| crystal | space group | case | functional | remark | result | lab value |
|---|---|---|---|---|---|---|
| LaPd2Ga2 | P4/nmm, #129 | - | r²SCAN | - | formation energy -0.9 eV atom⁻¹ | - |
| Cs2AgLaCl6 | Fm-3m | - | DD-r²SCANH with spin-orbit coupling | - | calculated band gap 6.9 eV | - |
| Nd2MgSiO6 | Fm-3m, #225 | NM calculation | PBE | - | G 118 GPa; elastic modulus 291 GPa | - |
| LiCrVO3 | C2, #5 | - | PBE+U | - | ρ_calc 4.60 g/cm^3 | - |
| KNaSiF6 | F-43m | - | PBE | - | calculated minimum direct band gap 7.06 eV | - |
| LuCdAl | P63mc, #186 | - | r²SCAN | - | formation energy -0.4 eV atom⁻¹ | - |
| GdReN3 | P63/mmc, #194 | - | r²SCAN | - | max. atomic moment 6.85 μ_B; magnetisation μ0M 0.00 T; Fermi-level spin polarization magnitude 0.0 %; energy of the lowest non-ferromagnetic order relative to the ferromagnetic state -1 meV per magnetic atom | - |
| LaTiF7 | Pmmn, #59 | - | HSE06 | - | calculated minimum direct band gap 6.21 eV | - |
| Dy3HgC | Pm-3m | - | PBE | 4f moments left out | net magnetic moment μ 0.1 Bohr magnetons per atom | - |
| MgHfNi2P2 | P21/m | - | r²SCAN | - | formation energy -0.9 eV atom⁻¹ | - |
| La2O2(SO4) (lanthanum oxysulphate) | C2/c, #15 | - | PBE0 | - | calculated minimum direct band gap 7.77 eV; ρ_calc 5.45 g/cm^3; ΔE vs. competing phases -101 meV/atom | band gap 5.3 eV (monoclinic), density 5.58 g/cm³ (X-ray density) |
| VCoB2 | Amm2, #38 | NM calculation | r²SCAN | - | B0 289 GPa | - |
| Mn3Cr3Se8 | R-3m, #166 | - | r²SCAN+rVV10 | - | net magnetic moment μ 1.6 Bohr magnetons per atom | - |
| CrVO4-type TiPO4 | Cmcm | - | r²SCAN | - | formation energy -2.8 eV atom⁻¹ | - |
| Li2MgTl | Fm-3m, #225 | - | r²SCAN | - | atomic volume 19 Å3/atom | volume 19.68 Å³/atom (diffraction) |
| Co3(BO3)2 | R3c | - | r²SCAN | - | formation energy -1.8 eV atom⁻¹ | - |
| MnVSe2 | Pnnm, #58 | - | r²SCAN | - | ρ_calc 5.71 g/cm^3; atomization energy per atom 4.22 eV atom⁻¹ | - |
| full-Heusler TmNi2Sn | - | - | PBE | - | atomic volume 17 Å3/atom | - |
| pyrochlore Lu2Ge2O7 | Fd-3m | - | DD-r²SCANH with spin-orbit coupling | - | calculated band gap 6.5 eV | - |
| CsW2Cl7 | P42/mmc, #131 | - | r²SCAN+U+rVV10 | - | net magnetic moment μ 0.0 Bohr magnetons per atom | - |
| Sc3Co2ZnC3 | Cccm, #66 | - | r²SCAN | - | formation energy -0.3 eV atom⁻¹ | - |
| Bi2O3 (bismuth sesquioxide) | P213, #198 | - | HSE06 | - | calculated band gap 3.9 eV | Bi2O3 (δ): band gap 2.75 eV (indirect) |
| MoCo2B4 | Immm | - | PBE | - | ρ_calc 7.41 g/cm^3; ΔE vs. competing phases 10 meV/atom; atomization energy per atom 6.32 eV atom⁻¹; total DOS at the Fermi energy 0.28 per eV per atom | - |
| Al2Ge2O5(OH)4 | P1, #1 | - | r²SCAN+rVV10 | - | net magnetic moment μ 0.0 Bohr magnetons per atom | - |
| SnC2O4 (tin oxalate) | C2/c, #15 | - | PBE | - | calculated band gap 2.7 eV | - |
| KAuI4 (potassium tetraiodoaurate(III)) | I4/mcm, #140 | - | r²SCAN+rVV10 | - | ρ_calc 5.13 g/cm^3; ΔE vs. competing phases 56 meV/atom; atomization energy per atom 2.32 eV atom⁻¹ | - |
| Ca2ZnAl3 | R-3m, #166 | - | r²SCAN | - | net magnetic moment μ 0.0 Bohr magnetons per atom | - |
| Na2UTiO6 | R3, #146 | - | r²SCAN | - | net magnetic moment μ 0.0 Bohr magnetons per atom | - |
| SrPt2ZnGa | I4mm, #107 | - | r²SCAN | - | net magnetic moment μ 0.0 Bohr magnetons per atom | - |
| MgBeS2 | I-42d | - | r²SCAN | - | formation energy -1.4 eV atom⁻¹ | - |
| RbLiWO4 | F-43m | - | r²SCANh | - | net magnetic moment μ 0.0 Bohr magnetons per atom | - |
| Ba2HfZrO6 | P4/mmm | pH: 7 | a Pourbaix diagram (r²SCAN, with tabulated energies of ions and oxides) | - | thermodynamic driving force for aqueous decomposition at pH 7 and a potential of 1.23 V 0.22 eV atom⁻¹; fraction of atoms, not counting oxygen and hydrogen, that pass into solution or the gas phase at pH 7 and a potential of 1.23 V 50 %; Pilling–Bedworth ratio for the O-containing solids formed at pH 7 and 1.23 V 0.5 | - |